orthorhombic Ge1 O4 Ti1 (Cmmm)
functional: r²SCAN
magnetic moment: 0.00 μB per atom

tetragonal Mg3 Ni1 O4 (P4/mmm), temperature: 300, grain: 20
functional: Boltzmann equation in PET-OMat, on a structure that the potential relaxed and DFT didn't
ratio of coherences' conductivity κ_C to total lattice thermal conductivity at 300 K (Boltzmann equation, machine-learned force field): 2.04 %
relative contribution of four-phonon processes to the scattering of heat-carrying modes at 300 K, from the Boltzmann transport equation with a machine-learned potential: 6.2 %
phonon mean-free-path at a normalised accumulated thermal conductivity of 0.5 at 300 K (Peierls–Boltzmann equation, ML interatomic potential): 56.3 nm
a-axis lattice thermal conductivity at 300 K (BTE, machine-learned potential): 26.27 W/mK
lattice thermal conductivity along the b axis at 300 K from the Boltzmann transport equation with a machine-learning potential: 26.27 W/mK
phonon thermal conductivity along the c axis at 300 K from the BTE with an ML potential: 21.07 W/mK

Sc3ZrC3O (Pm-3m)
functional: r²SCAN
formation energy: -1.44 eV atom⁻¹

cubic Ag6 Li1 Pd1 (Fm-3m)
functional: r²SCAN
B_0: 100 GPa

monoclinic Cs2 Ga1 Te4 Tl1 (C2/c)
functional: r²SCAN
formation energy: -0.81 eV atom⁻¹

(10-10)-oriented hexagonal Al1 C3 Nb2 W2 surface (P63/mmc)
functional: r²SCAN
vacuum work function: 3.80 eV

biphenyl (C12H10), (21-1) face
functional: r2SCAN+rVV10
surface energy γ: 0.14 J/m²

rhombohedral As4 O12 Si3 (R3c)
functional: r2SCAN+rVV10
formation energy: -2.02 eV atom⁻¹

monoclinic ditellurium pentoxide (C2/c)
functional: r2SCAN+rVV10
crystal density: 6.20 g cm⁻³
energy relative to the most stable decomposition products: 59 meV atom⁻¹
atomization energy per atom: 3.76 eV atom⁻¹
expt.: Te2O5 (P21): density = 5.69 g/cm³

tetragonal Ca1 Mg5 N6 O2 Ta2 (P4bm)
functional: r²SCAN
magnetic moment: 0.00 μB per atom

modderite (cobalt arsenide)
functional: r²SCAN
α_V/3 at 300 K (r2SCAN, full QHA): 13.0 ppm/K
proportion of the positive part of the thermal expansion coefficient α at 300 K cancelled by phonons with Grüneisen parameter γ < 0, from the r2SCAN functional: 0.00 %
mean linear CTE mismatch with 21 × 10⁻⁶/K at 300 K (r2SCAN): 8.9 ppm/K

CuFeO2 (I-4m2)
functional: r2SCAN+U
formation energy: -1.15 eV atom⁻¹
expt.: CuFeO2 (R-3m): formation enthalpy = -512.9 kJ/mol, or -1.329 eV/atom (298 K, Kubaschewski's thermochemical tables)